DFT results

B3LYP gives indium vanadate (space group #63) an a-axis lattice constant of 5.759 Å, a cell parameter along the b axis of 8.695 Å and a lattice parameter c of 6.734 Å. When it is measured, a = 5.733, b = 8.501, c = 6.559 Å (powder XRD, on the paper's own axes). r²SCAN+D4 predicts that löllingite-type ruthenium diarsenide has an a-axis lattice constant of 5.422 Å, a cell parameter along the b axis of 6.185 Å and a lattice parameter c of 2.988 Å. When it is measured, a = 5.41, b = 6.17 Å (on the paper's own axes). r²SCAN+D3 predicts that Tl4CdI6 (space group P4/mnc) has an a-axis lattice constant of 9.151 Å and a lattice parameter c of 9.739 Å. Experimentally, it has a = 9.229, c = 9.605 Å (293 K, diffraction). vdW-DF3-opt2 predicts that the Sc-Rh compound ScRh₃ (space group #221) has an a-axis lattice constant of 3.895 Å. Experiment gives it a = 3.9 Å (Cu3Au type). HSE06+D3 predicts that antiferroelectric orthorhombic lead hafnate has an a-axis lattice constant of 5.809 Å, a cell parameter along the b axis of 11.663 Å and a lattice parameter c of 8.121 Å. In experiments on it, a = 5.856, b = 11.729, c = 8.212 Å (100 K, diffraction, on the paper's own axes). revPBE predicts that GaMo4S8 (space group F-43m) has an a-axis lattice constant of 9.885 Å. As measured, it has a = 9.73 Å (single crystal, X-ray diffraction). r²SCAN+D3 predicts that sodium triborate (space group #14) has an a-axis lattice constant of 8.809 Å, a cell parameter along the b axis of 11.082 Å, a lattice parameter c of 12.035 Å and a ∠(a, c) of 89.89 deg. r²SCAN+D4 gives cubanite (CuFe₂S₃) (space group #62) an a-axis lattice constant of 6.190 Å, a cell parameter along the b axis of 10.970 Å and a lattice parameter c of 6.395 Å. In experiments on it, a = 6.234, b = 11.12, c = 6.468 Å (diffraction, on the paper's own axes). rev-vdW-DF2 predicts that monoclinic gallium telluride has an a-axis lattice constant of 17.429 Å, a cell parameter along the b axis of 4.133 Å, a lattice parameter c of 10.509 Å and a ∠(a, c) of 103.62 deg. When it is measured, a = 17.404, b = 4.077, c = 10.456 Å (on the paper's own axes). r²SCAN predicts that Y3Ga5O12 (space group Ia-3d) has an a-axis lattice constant of 12.297 Å. In the lab, Y3Ga5O12 (Ia-3d) shows a = 12.273 Å. r²SCAN+D4 gives nickel sulfate (space group #63) an a-axis lattice constant of 5.158 Å, a cell parameter along the b axis of 7.813 Å and a lattice parameter c of 6.251 Å. Experimentally, it has a = 5.155, b = 7.842, c = 6.338 Å (diffraction, on the paper's own axes). vdW-DF2 predicts that antifluorite lithium telluride has an a-axis lattice constant of 6.629 Å. Experimentally, Li2Te (Fm-3m) has a = 6.517 Å (antifluorite). revPBE+D3 predicts that FeSi-type OsSi (space group P213) has an a-axis lattice constant of 4.711 Å. When it is measured, a = 4.729 Å (cubic). BLYP gives FeB-type zirconium monosilicide an a-axis lattice constant of 7.134 Å, a cell parameter along the b axis of 3.849 Å and a lattice parameter c of 5.386 Å. In the lab, ZrSi (Pnma) shows a = 6.968, b = 3.778, c = 5.291 Å (diffraction, on the paper's own axes). HSE06+D3 gives neodymium scandate (space group #62) an a-axis lattice constant of 5.744 Å, a cell parameter along the b axis of 7.932 Å and a lattice parameter c of 5.525 Å. As measured, it has a = 5.777, b = 8.005, c = 5.577 Å (diffraction, on the paper's own axes). HSE06 predicts that 1T-ZrSe2 (space group P-3m1) has an a-axis lattice constant of 3.790 Å and a lattice parameter c of 6.790 Å. As measured, it has a = 3.79, c = 6.18 Å (CdI2 type).